DFT results

[rev-vdW-DF2] rhombohedral GeBiTe3 (space group R-3): formation energy = -0.14 eV per atom
[rVV10] tetragonal CdTe (space group I4/mmm): volume = 32.1 Å³ per atom; vs experimental value: CdTe (F-43m): volume 34.01 Å³/atom (diffraction)
[mBEEF] L10 RhTi, shear strain of +4.5% between the [100] and [001] directions: density of states within about 0.2 eV of the Fermi level = 1.057 states/eV per atom, mean Fermi velocity = 3.771 10⁵ m/s, energy relative to the unstrained cell = 4.319 meV/atom, shear stress = 2.329 GPa
[HSE06] monoclinic Ag2PtTi (space group P21/m): calculated band gap = 0.00 eV
[PBEsol] tetragonal Cd2Ba2AsSbF2 (space group P4mm): shear modulus (Hill average) = 25.49 GPa, Young's modulus (Hill average) = 64.76 GPa, elastic constant C11 = 102.3 GPa, elastic constant C12 = 21.95 GPa, elastic constant C13 = 33.73 GPa
[optPBE-vdW] orthorhombic ZnPdCoCa2 (space group Imm2) (remark: doubtful: it includes the strain energy of another functional's geometry): formation energy = -0.35 eV per atom
[PBEsol] anatase HfO2: density = 8.467 g/cm³, mean distance to the nearest neighbour = 2.048 Å, lattice constant a = 3.973 Å, mean distance from the Hf site to its 6 nearest neighbours = 2.071 Å; vs experimental value: HfO2 (tetragonal, P42/nmc): density 10 g/cm³
[PET-OMat-S (machine-learned potential)] FePdP (space group P4/nmm): elastic constant C44 = 33.26 GPa, Poisson's ratio (Hill average) = 0.362, longitudinal speed of sound in a polycrystal = 5.452 km/s, transverse speed of sound in a polycrystal = 2.538 km/s, elastic Debye temperature = 362.6 K
[HSE06+D3(BJ)] orthorhombic RuOCl2 (space group Immm), P = 6 GPa: calculated band gap = 0.00 eV
[MACE-MPA-0+D3(BJ) (machine-learned potential)] orthorhombic LiO2Br (space group Cmcm): bulk modulus = 29 GPa
[LAK] rhombohedral Sn4AgCo2 (space group R-3m) (remark: doubtful: it includes the strain energy of another functional's geometry): formation energy = 0.30 eV per atom
[SOGGA] trigonal C6GeSi5 (space group P3m1): volume = 10.8 Å³ per atom